DFT results

SevenNet-l3i5 (machine-learned potential) run on NbRuSr2O6 (space group P4/mmm) (remark: without LO-TO splitting) finished: highest-frequency Γ mode without LO–TO splitting = 719 1/cm
PET-OMat-S (machine-learned potential) run on Al7SrBaGe (space group P4mm) (remark: without LO-TO splitting) finished: highest-frequency Γ mode without LO–TO splitting = 325 1/cm
MACE-MPA-0 (machine-learned potential) run on PbGeSi14 (space group P-42m) (remark: without LO-TO splitting) finished: highest-frequency Γ mode without LO–TO splitting = 426 1/cm
PET-OMAD-S+D3(BJ) (machine-learned potential) run on cadmium telluride (remark: without LO-TO splitting) finished: highest-frequency Γ mode without LO–TO splitting = 154 1/cm [measured: highest zone-centre phonon 141 cm⁻¹ (Raman scattering)]
LDA run on zinc-blende GaSb (space group F-43m) (remark: without LO-TO splitting) finished: highest-frequency Γ mode without LO–TO splitting = 226 1/cm [measured: highest zone-centre phonon 225.6 cm⁻¹ (zinc blende, Raman scattering)]
PBE run on Cd2AsCl (space group P3m1) (remark: without LO-TO splitting) finished: highest-frequency Γ mode without LO–TO splitting = 199 1/cm
r2SCAN run on Si2GeSn (space group P3m1), +1.5% biaxial strain in the (0001) plane (remark: without LO-TO splitting) finished: highest-frequency Γ mode without LO–TO splitting = 382 1/cm
MACE-MPA-0 (machine-learned potential) run on silica (space group Pna21), -0.8% uniaxial deformation along [001] (remark: without LO-TO splitting) finished: highest-frequency Γ mode without LO–TO splitting = 1158 1/cm [measured: unstrained SiO2 (P42/mnm): highest zone-centre phonon 966.2 cm⁻¹ (Raman)]
PET-OMat-S (machine-learned potential) run on PbSi3C2Ge2 (space group Pm) (remark: without LO-TO splitting) finished: highest-frequency Γ mode without LO–TO splitting = 851 1/cm
PBE run on Sr2ZrNbO6 (space group P4/mmm) (remark: without LO-TO splitting) finished: highest-frequency Γ mode without LO–TO splitting = 693 1/cm
r2SCAN run on tetragonal BaTiO3 (space group P4mm), -0.5% biaxial strain in the (100) plane (remark: without LO-TO splitting) finished: highest-frequency Γ mode without LO–TO splitting = 546 1/cm [measured: unstrained BaTiO3 (P4mm): highest zone-centre phonon 515 cm⁻¹ (single crystal, Raman)]
LDA run on CoCdO2 (space group P-4m2) (remark: not the ground state; without LO-TO splitting) finished: highest-frequency Γ mode without LO–TO splitting = 501 1/cm
PBEsol run on Sn3Zr3N8 (space group R-3m) (remark: without LO-TO splitting) finished: highest-frequency Γ mode without LO–TO splitting = 773 1/cm
SevenNet-0 (machine-learned potential) run on TaZrBa2O6 (space group P4/mmm) (remark: without LO-TO splitting) finished: highest-frequency Γ mode without LO–TO splitting = 563 1/cm
r2SCAN run on ZnMgGe2O6 (space group R3) (remark: without LO-TO splitting) finished: highest-frequency Γ mode without LO–TO splitting = 710 1/cm
r2SCAN+rVV10 run on MoSeTe (space group R3m), +6.75% shear strain between [1-100] and [11-20] (remark: without LO-TO splitting) finished: highest-frequency Γ mode without LO–TO splitting = 320 1/cm
r2SCAN+D3(BJ)-ATM run on ordered W0.5Mo0.5S2 (space group P-6m2) (remark: without LO-TO splitting) finished: highest-frequency Γ mode without LO–TO splitting = 473 1/cm
LDA run on Ga2CaP2 (space group P63/mmc) (remark: without LO-TO splitting) finished: highest-frequency Γ mode without LO–TO splitting = 329 1/cm
WC run on BiSbS3, two-dimensional structure, fixed BiSbSe3 cell (remark: without LO-TO splitting) finished: highest-frequency Γ mode without LO–TO splitting = 257 1/cm
PBE run on CdBa3P2O (space group P4/mmm) (remark: without LO-TO splitting) finished: highest-frequency Γ mode without LO–TO splitting = 353 1/cm
PET-OMat-S (machine-learned potential) run on Mn2PtNi9 (space group P4/mmm) (remark: without LO-TO splitting) finished: highest-frequency Γ mode without LO–TO splitting = 280 1/cm
PBE run on cubic strontium zirconate (space group Pm-3m) (remark: without LO-TO splitting) finished: highest-frequency Γ mode without LO–TO splitting = 539 1/cm
MACE-MPA-0 (machine-learned potential) run on CdNa (space group Pmmn) (remark: doubtful: it relaxed to a cell whose proportions differ from the given one's by over 8%; without LO-TO splitting) finished: highest-frequency Γ mode without LO–TO splitting = 175 1/cm
PET-OMat-S (machine-learned potential) run on Al3Ga2ScN6 (space group P3m1) (remark: without LO-TO splitting) finished: highest-frequency Γ mode without LO–TO splitting = 798 1/cm